| Crystal | Space group | System | Theory | Result | lab value |
|---|---|---|---|---|---|
| TaW4 | I4/m | (110) surface | r2SCAN | E_surf 3.91 J m⁻² | - |
| Cu3Nb2O8 | P-1 | - | r2SCAN | shear modulus 54 GPa; Young's modulus 140 GPa | - |
| Sc4SeS4 | #87 | wavelength: 633, thickness: 10 | r2SCAN, from the optical spectrum | plasma frequency ωp of the free electrons 3.60 eV | - |
| Mn2Co3Si | #65 | - | r2SCAN | mean formation energy of a set of vacancies 1.77 eV | - |
| Sc7W12ReO48 | #1 | - | r2SCAN | mass density 4.64 g/cm3; decomposition energy (negative if stable) 27 meV/atom; cohesive energy per atom 6.61 eV/atom | - |
| RbHf2N3 | #139 | neutral nitrogen vacancy | r2SCAN | ΔM_tot per vacancy 0.00 μB | - |
| Nb4NiGa | P4/mcc | (101) surface, no spin | r2SCAN | E_surf 2.49 J m⁻² | - |
| titanium trisulphide | #11 | - | QSGW | QSGW direct band gap 1.24 eV | band gap 0.9 eV (77 K, photocurrent spectroscopy) |
| Mg11Cu4In9 | Cmmm | - | r2SCAN | theoretical Eg 0.00 eV | - |
| Ti2SiN | #194 | - | r2SCAN, quasi-harmonic to first order | average linear CTE at room temperature (r2SCAN) 8.5 ppm/K; mean linear CTE (300–1000 K, r2SCAN) 10.1 ppm/K; average Grüneisen parameter at room temperature (r2SCAN) 1.73; (∂P/∂T)_V at room temperature (r2SCAN) 4.67 MPa/K | - |
| Nb2Mo2AlC3 | #194 | - | r2SCAN | surface energy γ of the lowest-energy face in its most stable termination at the carbon-rich limit 1.81 J m⁻²; work function of the most stable termination of the lowest-energy surface in the C-rich limit 3.88 eV | - |
| PdAl7Ru8O32 | #2 | - | r2SCAN | largest atomic magnetic moment 1.41 μB; magnetic polarization J 0.00 T; ferromagnetic stabilization energy relative to the lowest competing magnetic order -138 meV per magnetic atom | - |